Crystal	Symmetry	measured	Functional	Volume [Å³ per atom]
B2 ScAg	-	volume 19.86 Å³/atom (diffraction)	PBEsol	19.3
MgGeO3	C2/m	MgGeO3 (C2/c): volume 10.88 Å³/atom (293 K, diffraction)	PBE	11.3